Within HISS+SOC, GaIn₅As₂Sb₄ (P3m1) is found to have a volume of 31 A^3/atom.
Within TASK, sodium gold copper selenide (Na₂AuCuSe₂) (C2/m) (remark: doubtful) is found to have a m_h* (harmonic average over directions) of 0.428 m0.
Within HSE06, Pd₂CuAl₃ intermetallic (P-3m1) is found to have an E_f of -0.8 eV/atom.
Within HSE06, Nb2Mo2CN3 (Pm) is found to have a density of states N(E) averaged over approximately E_F ± 0.2 eV of 0.176 states/eV per atom.
Within r2SCAN, silver zinc lead telluride (Ag₂ZnPbTe₄) (I-42m) (remark: without LO-TO splitting) is found to have a highest phonon wavenumber at q = 0 (without LO–TO splitting) of 177 cm^-1.
Within r2SCAN, Pb₄Mg₂Se₅Te (P3m1) is found to have a conduction-band effective mass of 0.48 m0.
Within HSEsol, Al₂PtIr₂FeTi₂ (P-4m2) is found to have a wavenumber of the lowest-lying optical phonon at the Brillouin zone centre (negative if imaginary) of 97.60 cm^-1.
barium gallate (C2) was studied in PBEsol, where its average ε_∞ equals 3.521 and its orientationally averaged refractive index in the long-wavelength limit equals 1.876.
Within LDA, Mg2C3 (C2/m) (+2.4% uniaxial strain along [001]) (remark: without LO-TO splitting) is found to have a highest phonon wavenumber at q = 0 (without LO–TO splitting) of 1750 cm^-1.
Nb3W3Mo3MnFe2 (Imm2) was studied in PBEsol, where its volume equals 15 A^3/atom.
Within SevenNet-0 (machine-learned potential), tantalum nickel silicide (Ta₂NiSi₂) (Immm) is found to have a wavenumber of the lowest-lying optical phonon at the Brillouin zone centre (negative if imaginary) of 47.19 cm^-1.
Al₃GaN₃As (P3m1) (with the lattice vectors of GaAl₃N₃Sb) was studied in BEEF-vdW, where its density of states N(E) averaged over approximately E_F ± 0.2 eV equals 0.165 states/eV per atom.
Within r2SCAN, MoRu₃Cu₂ intermetallic (P4/mmm) (with the lattice vectors of MoPt₃Cu₂) is found to have a mean nearest-neighbor separation of 2.665 Å and an average of the 12 shortest interatomic distances from the Ru site of 2.708 Å.
Within PET-OMat-S (machine-learned potential), VPt (P4/mmm) (-2% biaxial strain in the (001) plane) is found to have a wavenumber of the lowest-lying optical phonon at the Brillouin zone centre (negative if imaginary) of 166.8 cm^-1.
Within r2SCAN+SOC, titanium digermanide (P6₂22) is found to have a density of states N(E) averaged over approximately E_F ± 0.2 eV of 0.432 states/eV per atom.
SrPtCuZn (R3m) was studied in BLYP, where its volume equals 23 A^3/atom.
ZnMgSSe (R3m) (biaxially strained by -1.5% in the (10-10) plane) was studied in r2SCAN, where its volume equals 22 A^3/atom.
ZrAgGa₂ intermetallic (P4/mmm) (biaxially strained by +3% in the (001) plane) was studied in PET-OMAD-S (machine-learned potential), where its wavenumber of the lowest-lying optical phonon at the Brillouin zone centre (negative if imaginary) equals 91.23 cm^-1.
Within HSE06, CdLi₂SiSe₄ (I-4) (uniaxially strained by -2.4% along [100]) is found to have a volume of 24 A^3/atom.
Within PET-OMAD-S (machine-learned potential), InGaAl2Sb4 (Amm2) is found to have an E_f of -0.1 eV/atom.
Within BEEF-vdW, cubic SnRuMn₂ (F-43m) (biaxially strained by -1.5% in the (111) plane) is found to have a magnetic moment of 1.8 Bohr magnetons per atom.
Within HSE06, AuCu3-type YTl3 (Pm-3m) is found to have a volume of 27 A^3/atom. In the lab, it shows a volume of 25.71 Å³/atom (diffraction).
Within PBEsol, BiCa₄Te₂I (I4/mmm) is found to have an E_f of -1.5 eV/atom.
Mg4NbS5 (I4/m) was studied in MACE-MPA-0 (machine-learned potential), where its elastic stiffness constant C44 equals 32.16 GPa, its maximum zone-centre vibrational frequency of the computational cell equals 295.9 cm^-1, its ν (Hill average) equals 0.302, its longitudinal wave speed c_L in a polycrystal equals 6.364 km/s, its transverse acoustic velocity v_T in polycrystalline form equals 3.390 km/s and its Debye temperature (elastic) equals 433.9 K.
Within HSE06, MgHfZnGa intermetallic (Pmmm) (biaxially strained by +2.25% in the (010) plane) is found to have a density of states N(E) averaged over approximately E_F ± 0.2 eV of 0.262 states/eV per atom, an average v_F of 7.489 10⁵ m/s, an E_strain of 9.427 meV per atom and an average in-plane normal stress (+ tensile, − compressive) of 3.692 GPa.
Within MACE-MPA-0 (machine-learned potential), Ga₂InBSb₄ (R3m) is found to have an elastic stiffness constant C44 of 18.10 GPa, a ν (Hill average) of 0.317, a calculated Vickers hardness (empirical relation) of 3.106 GPa, a longitudinal wave speed c_L in a polycrystal of 3.732 km/s, a transverse acoustic velocity v_T in polycrystalline form of 1.931 km/s and a Debye temperature (elastic) of 211.2 K.
Within LDA, zirconium tantalum silicide (ZrTaSi) (P-62m) is found to have an E_f of -0.7 eV/atom.
yttrium scandium aluminum nitride (YSc₂AlN₄) (R-3m) (biaxially strained by +1.6% in the (10-10) plane) was studied in PBEsol, where its E_strain equals 7.337 meV per atom and its average in-plane normal stress (+ tensile, − compressive) equals 6.364 GPa.
Within PBEsol, TiNbCu₃Al intermetallic (Amm2) (with the lattice vectors of TiNbRu₃Al) is found to have a density of states N(E) averaged over approximately E_F ± 0.2 eV of 0.934 states/eV per atom, a free-carrier plasma energy averaged over all directions of 2.602 eV and a ρ × λ (directional average) of 16.11 10⁻¹⁶ Ω m².
Within r2SCAN+D4, MgBa₂SeO₆ (Fm-3m) (remark: doubtful) is found to have a m_h* (harmonic average over directions) of 1.409 m0.
Within r2SCAN, Nb₂IrPt₅ intermetallic (I4/mmm) (uniaxially strained by -2% along [100]) is found to have a density of states N(E) averaged over approximately E_F ± 0.2 eV of 0.887 states/eV per atom, an E_strain of 6.887 meV per atom and an applied uniaxial stress (σ > 0 for tension) of -7.401 GPa.
Zn₃MgNa₂K₂P₄ (Fmm2) was studied in HSE06, where its wavenumber of the lowest-lying optical phonon at the Brillouin zone centre (negative if imaginary) equals 94.26 cm^-1.